First-principles data

Task: estimate the r2SCAN result for Al1 V3 (space group P4/mmm, no. 123).
Answer: formation energy -0.19 eV per atom

Q: What does LDA give for Rb1 Se4 Te1 Tl1 (space group Cm, no. 8)?
A: The formation energy is -0.39 eV per atom.

Task: estimate the PET-OMat-S (machine-learned potential) result for LiZnSBr (space group P3m1).
Answer: formation energy -1.18 eV per atom

Q: What does PBEsol give for SrLaAgCu (space group F-43m)?
A: The formation energy is -0.09 eV per atom.

Task: estimate the r2SCAN+D3(BJ) result for B1 Br2 K1 Mg2 O3 (space group R32, no. 155) (remark: doubtful: it includes the strain energy of another functional's geometry).
Answer: formation energy -2.54 eV per atom

Task: estimate the HSE06 result for Ge1 Mg2 S4 (space group I4̄2m, no. 121) (remark: doubtful: it includes the strain energy of another functional's geometry).
Answer: formation energy -1.07 eV per atom

Q: What does r2SCAN give for CdGa2SiO6 (space group R3)?
A: The formation energy is -2.09 eV per atom.

Experiment gives NaH2N (Fddd) a formation enthalpy of -123.8 kJ/mol, or -0.3209 eV/atom (powder, 298.15 K, National Bureau of Standards selected thermochemical value).
Q: What does r2SCAN+rVV10 give for NaH2N (space group P-421m) (remark: doubtful: it includes the strain energy of another functional's geometry)?
A: The formation energy is -0.46 eV per atom.

Q: What does MS2 give for MgYPdCu (space group F-43m)?
A: The formation energy is -0.44 eV per atom.

Q: What does SevenNet-0 (machine-learned potential) give for As2 Ba1 O8 Zr1 (space group C2/m, no. 12)?
A: The formation energy is -2.20 eV per atom.

Q: What does r2SCAN give for Cd1 Ni1 (space group Pnma, no. 62)?
A: The formation energy is 0.13 eV per atom.

Task: estimate the RPA@r2SCAN result for CaCu5-type SrPt₅.
Answer: formation energy -0.52 eV per atom

Q: What does MACE-MPA-0 (machine-learned potential) give for B1 Ga1 S4 Sr1 (space group P4/nbm, no. 125)?
A: The formation energy is -1.04 eV per atom.

Task: estimate the LDA result for Ac1 Na1 Se4 Sr2 (space group P2/m, no. 10).
Answer: formation energy -1.89 eV per atom

Q: What does PBEsol give for Mo1 S6 Ta1 Ti1 (space group P3m1, no. 156) (remark: doubtful: it includes the strain energy of another functional's geometry)?
A: The formation energy is -1.15 eV per atom.

Q: What does rSCAN give for In2 N4 Sc1 Y1 (space group I4/mmm, no. 139) (remark: doubtful: it includes the strain energy of another functional's geometry)?
A: The formation energy is -0.94 eV per atom.